formula, space group, system, functional, remark, result, experiment
MoPt2, -, "(001) film, about 12 Å thick, with Pd for the outermost Pt", r²SCAN+rVV10, -, work function 5.2 eV, -
ZrSiC2, "P3m1, no. 156", "Ga_Si (site 3 of 3), site fraction 1/9", DFT-PBE, -, theoretical widest gap near the Fermi level 0.738 eV; theoretical gap between filled and empty levels 0.000 eV, -
chalcopyrite MgSiN2, "I-42d, no. 122", "(110) surface plane, thickness t = 9.8 Å", DFT (LDA), doubtful: it includes the strain energy of another functional's geometry, surface energy 2.5 J/m2, -
B3 ZnO, -, -, DFT-PBEsol, -, volume 12 Å³/atom, "ZnO (P63mc): volume 11.90 Å³/atom (293 K, diffraction)"